Calculations on Sn$_{3}$S$_{2}$Se$_{4}$ (space group P$\bar{3}$m1) (ε$_{biax}$ = +4.5% in the (0001) plane, all other strains zero) with r2SCAN+rVV10 yield an energy relative to the unstrained cell of 42.85 meV/atom and a mean in-plane stress, positive in tension of 5.455 GPa.

With r2SCAN, we obtain for InAuSTe (space group Cc) a lowest optical phonon at the zone centre (negative if imaginary) of 20.45 cm⁻¹.

With LDA, we obtain for L12 SnPd$_{3}$ (space group Pm$\bar{3}$m) a volume of 15 Å³/atom. Experimentally, SnPd3 (Pm-3m) has a volume of 15.71 Å³/atom (diffraction).

Calculations on Nb$_{3}$S$_{5}$Te (space group Cm) with rVV10 yield a density of 4.855 g/cm³, a mean distance to the nearest neighbour of 2.534 Å, a lattice constant a of 5.928 Å, a lattice constant b of 10.26 Å, a lattice constant c of 6.629 Å and a β of the conventional cell of 106.1 °.